Computed values

Q: What does DFT-HSE06 give for MoP in #187 (+1.6% strain applied along the [1$\bar{1}$00] axis) (remark: without LO-TO splitting)?
A: The highest Γ-point phonon frequency is 421 1/cm.
In the lab, unstrained MoP (P-6m2) shows a highest zone-centre phonon of 409 cm⁻¹ (single crystal, Raman at room temperature).

Q: What does PET-OMAD-S (machine-learned potential) give for Ga$_{4}$PAs$_{2}$Sb in #111?
A: The bulk modulus B is 62 GPa.

Task: estimate the AM05 result for costibite (CoSbS).
Answer: average DOS within approximately ±0.2 eV of the Fermi level 0.180 states/eV per atom

Task: estimate the MACE-MPA-0 (machine-learned potential) result for dhcp Pd (remark: without LO-TO splitting).
Answer: highest Γ-point phonon frequency 200 1/cm